ordered Sn0.5Si0.5O2 (space group P2), +0.75% axial strain in the [010] direction; rigid-ion Morse (force field); V/N 16.2 Å3/atom
γ-P3N5 (space group Imm2), -1.2% (001) biaxial strain; PBEsol+D3(BJ); V/N 8.9 Å3/atom; vs observed: unstrained P3N5 (Imm2): volume = 9.25 Å³/atom (diffraction)
copper thallium sulfide (Cu2TlS2) (space group I4/mmm); DFT-LDA; V/N 17.6 Å3/atom; vs observed: volume = 19.09 Å³/atom (diffraction)
hafnium zirconium titanium sulfide (Hf2ZrTiS8) (space group P-42m), at a pressure of 5 GPa; DFT-LDA; V/N 18.2 Å3/atom
L12 AlNi3; EAM (force field); V/N 11.0 Å3/atom
InB3N2P2 (space group P3m1); PBE+D3(BJ); V/N 12.6 Å3/atom
intermetallic PtNi5Al2 (space group R-3m), at a pressure of 6 GPa; SCAN; V/N 11.2 Å3/atom
LiNaI6O16 (space group P-4), -0.8% (100) biaxial strain; GGA-PBE (remark: doubtful: the cells may differ in a second way, such as a distortion that only some of them made, so their differences needn't come from the stated change); V/N 16.5 Å3/atom
Ba3P (space group P63/mcm), at 2 GPa; DFT-LDA; V/N 39.5 Å3/atom
GaIn3AsSb3 (space group Pmm2); AM05; V/N 32.2 Å3/atom
lithium tantalum oxide (Li5TaO5) (space group C2/m), -1.6% axial strain in the [100] direction; PET-MAD-S 1.6 (machine-learned potential); V/N 9.6 Å3/atom
CuSr2Cl4I2 (space group I4/mmm), at a pressure of 3 GPa; CHGNet 0.3.0 (machine-learned potential); V/N 28.7 Å3/atom
palladium nickel silicide (PdNiSi2) (space group Pmn2_1), +1% axial strain in the [001] direction; GGA-PBE; V/N 13.8 Å3/atom
ZrCoAuIn (space group P4mm); PET-OMat-S (machine-learned potential); V/N 18.3 Å3/atom
Ru6ZrGe3Si3 (space group P-6m2); r²SCAN; V/N 14.9 Å3/atom
YBiO2Te (space group I4mm), +2.4% axial strain in the [100] direction; PET-OMat-S+D3(BJ) (machine-learned potential); V/N 19.6 Å3/atom
Bi2TeI (space group R-3m), +1.5% biaxial strain in the (0001) plane; PBE+D3(BJ); V/N 37.0 Å3/atom
L10 FeNi (space group P4/mmm), +1% biaxial strain in the (001) plane; DFT-LDA; V/N 10.5 Å3/atom; vs observed: unstrained FeNi (P4/mmm): volume = 11.49 Å³/atom (diffraction)
cubic SnSrO3; DFT-LDA; V/N 13.1 Å3/atom; vs observed: SnSrO3 (Pnma): volume = 13.13 Å³/atom (diffraction)
Ge2Si (space group I-4m2), -1% (110) biaxial strain; rev-vdW-DF2; V/N 22.4 Å3/atom
intermetallic Au2PdAg (space group F-43m); EAM (force field); V/N 16.5 Å3/atom
fcc Pd; r²SCAN; V/N 15.0 Å3/atom; vs observed: volume = 14.75 Å³/atom (diffraction)
gallium aluminum arsenide (GaAl2As3) (space group P3m1); DFT-LDA; V/N 22.3 Å3/atom
B1 ScSe, +0.8% axial strain in the [111] direction; WC; V/N 20.1 Å3/atom; vs observed: unstrained ScSe (Fm-3m): volume = 20.09 Å³/atom (diffraction)